PET-OMat-S (machine-learned potential) gives Rh1 Ru2 (C2/c, No. 15) (+2.4% uniaxial strain parallel to [001]) an energy relative to the unstrained cell of 8.224 meV/atom and a uniaxial stress, positive in tension of 8.059 GPa. DFT-LDA gives As1 Cl1 F4 Sn4 (Cm, No. 8) (remark: doubtful: it includes the strain energy of another functional's geometry) an energy of formation of -1.48 eV per atom. WC gives La2RuSbO6 (Fm-3m) a density of states within about 0.2 eV of the Fermi level of 0.282 states/eV per atom. GGA-PBEsol predicts that cinnabar-type HgTe (biaxially strained by +2.25% in the (0001) plane) (remark: without LO-TO splitting) has a top optical phonon of 167 cm⁻¹. Experiment gives HgTe (zinc blende, F-43m) a highest zone-centre phonon of 116 cm⁻¹ (film, 1.5 K, resonant Raman scattering). GGA-PBEsol predicts that stannite Cu2MnSnSe4 (I-42m) (+1.8% shear strain between [001] and [100]) has a calculated band gap of 0.00 eV. When unstrained Cu2MnSnSe4 (kesterite, I-4) is measured, the band gap is 0.88 eV (direct). GGA-PBEsol gives Al2 In1 N5 Sc2 (R3̄m, No. 166) a lowest optical phonon at the zone centre (negative if imaginary) of 111.5 cm⁻¹. PET-OMAD-S (machine-learned potential) predicts that Sb1 Sn1 (P4/mmm, No. 123) has a lowest optical phonon at the zone centre (negative if imaginary) of 29.48 cm⁻¹. PET-OMAD-S+D3(BJ) (machine-learned potential) gives HfSSe (P3m1) (+2% biaxial strain in the (0001) plane) a volume of 21.9 Å³ per atom. r²SCAN predicts that As2 In6 P1 Sb3 (P3m1, No. 156) has a lowest optical phonon at the zone centre (negative if imaginary) of 25.04 cm⁻¹. GGA-PBE predicts that Mn2Ni4InSb (R-3m) (-0.5% biaxial strain in the (0001) plane) has a volume of 13.9 Å³ per atom. MEAM (force field) gives Fe (I4/mmm, No. 139) (biaxially strained by -2% in the (100) plane) a volume of 11.4 Å³ per atom. In the lab, unstrained Fe (Im-3m) shows a volume of 11.70 Å³/atom (8 K, diffraction). GGA-PBE predicts that Y2InAs3 (P-6m2) has a density of states within about 0.2 eV of the Fermi level of 0.213 states/eV per atom.